Calculated properties

crystal, symmetry, case, functional, result, experiment
ordered Mg₀.₅Cd₀.₅O, R3m, -, M05-2X, calculated direct band gap 5.247 eV, -
BiGeSeTe₂, C2, -0.5% biaxial strain in the (001) plane, r2SCAN+rVV10, calculated direct band gap 0.534 eV, -
ordered Mg₀.₆Zn₀.₄O, C2/m, -, DD-r2SCANH, calculated direct band gap 6.338 eV, -
Al₅As₄InSb₂, P3m1, -, hybrid DFT (HSE06), calculated direct band gap 0.254 eV, -
ordered Cd₀.₇₅Hg₀.₂₅S₀.₂₅Te₀.₇₅, P3m1, -, DFT (r2SCAN), calculated direct band gap 0.249 eV, -
Pb₂SSe₂Sn, P3̄m1, -, PBE0, calculated direct band gap 0.963 eV, -
TaAlSeCl4, C2, -, DD-r2SCANH, calculated direct band gap 2.058 eV, -
Ag₃FS, R3, -, DD-r2SCANH, calculated direct band gap 1.966 eV, -
ordered SrSe₀.₈Te₀.₂, Immm, on the lattice of Ba5Se4Te, GW (G0W0 from HSE06), calculated direct band gap 3.517 eV, -
CaF₆LiSc, P3, -, hybrid DFT (HSE06), calculated direct band gap 8.975 eV; G_Hill 39.73 GPa; Young's modulus E in the Hill approximation 103.8 GPa; elastic constant C11 135.0 GPa; elastic constant C12 68.26 GPa; elastic constant C13 67.65 GPa, -
AlAs, P42/mnm, -, M11, calculated direct band gap 6.546 eV, "AlAs (zinc blende, F-43m): smallest direct gap = 2.9 eV (photoresponse of surface barrier contact)"
ordered In₀.₂₅Al₀.₇₅Se, P6₃mc, -, HSE06+D3(BJ), calculated direct band gap 2.472 eV, -